Calculated properties

At the HSEsol level, AlGeNd (I4₁md) shows a volume of 21.6 Å³/atom.
According to optB88-vdW, rock-salt PYb has a volume of 22.1 Å³/atom. In experiments on it, the volume is 21.39 Å³/atom (diffraction).
At the LAK level, TlInP2Se6 (P-1) shows a volume of 29.3 Å³/atom. Experimentally, it has a volume of 26.06 Å³/atom (175 K, diffraction).
According to AM05, α-Mn₂O₃ (Pbca) has a volume of 10.3 Å³/atom. In experiments on it, the volume is 10.44 Å³/atom (diffraction).
According to BLYP, FeB-type PtY has a volume of 23.4 Å³/atom.
At the HSEsol level, InNaO₂ (R-3m) shows a volume of 12.1 Å³/atom.
According to DFT-LDA, chalcopyrite CuInSe₂ (I-42d) has a volume of 23.3 Å³/atom. Measurements on CuInSe2 (I-42d) find a volume of 24.29 Å³/atom (diffraction).
According to vdW-DF-cx, GeP₄Rb₄Se₁₂ (Pca2₁) has a volume of 29.4 Å³/atom. In experiments on it, the volume is 30.18 Å³/atom (293 K, diffraction).
At the r2SCAN+rVV10 level, O₁₂P₃RbTi₂ (R-3c) shows a volume of 13.1 Å³/atom. Measurements on it find a volume of 12.97 Å³/atom (295 K, diffraction).
At the r2SCAN meta-GGA level, AlC₂Ti₃ (P6₃/mmc) shows a volume of 12.7 Å³/atom.
According to r2SCAN0, B₃NO₁₀Pb₃ (Pnma) has a volume of 13.4 Å³/atom. In experiments on B3NO10Pb3 (Pnma), the volume is 13.46 Å³/atom (293 K, diffraction).
According to MACE-MPA-0 (a learned potential that was trained on PBE), at its own relaxed structure and not DFT's, ceria (CeO₂) has a volume of 13.6 Å³/atom. Measurements on CeO2 (Fm-3m) find a volume of 13.18 Å³/atom (298 K, diffraction).
At the BLYP level, BaHgS₂ (Pmc2₁) shows a volume of 31.1 Å³/atom. Experiment gives it a volume of 27.86 Å³/atom (296 K, diffraction).
According to revTPSS, ThRh3 (Pm-3m) has a volume of 16.9 Å³/atom. Experiment gives ThRh3 (Pm-3m) a volume of 18.17 Å³/atom (diffraction).
According to r2SCAN meta-GGA, Pd2ZrGa (Fm-3m) has a volume of 16.5 Å³/atom.
At the B3LYP level, Bi4Si3O12 (I-43d) shows a volume of 15.2 Å³/atom. Experimentally, it has a volume of 14.32 Å³/atom (diffraction).
According to HSE06 hybrid DFT, wolframite-type NiO₄W has a volume of 10.7 Å³/atom. In the lab, it shows a volume of 10.65 Å³/atom (diffraction).
At the r2SCANh level, 1T-Se₂V shows a volume of 22.0 Å³/atom.
At the revTPSS level, CuP2 (P21/c) shows a volume of 15.7 Å³/atom. Experimentally, it has a volume of 16.14 Å³/atom (diffraction).
At the r2SCAN meta-GGA level, AlGdO₃ perovskite (Pnma) shows a volume of 10.3 Å³/atom. Measurements on it find a volume of 10.38 Å³/atom (295 K, diffraction).
According to optB88-vdW, Li₃N (P6/mmm) has a volume of 10.9 Å³/atom. When it is measured, the volume is 11.36 Å³/atom (diffraction).
At the vdW-DF3-opt2 level, Mo₂S₃ (P2₁/m) shows a volume of 16.3 Å³/atom. As measured, it has a volume of 16.48 Å³/atom (diffraction).
According to r2SCAN meta-GGA, VOCl (Pmmn) has a volume of 17.2 Å³/atom. When it is measured, the volume is 16.44 Å³/atom (diffraction).
According to PBE0, LuNi (Pnma) has a volume of 18.8 Å³/atom.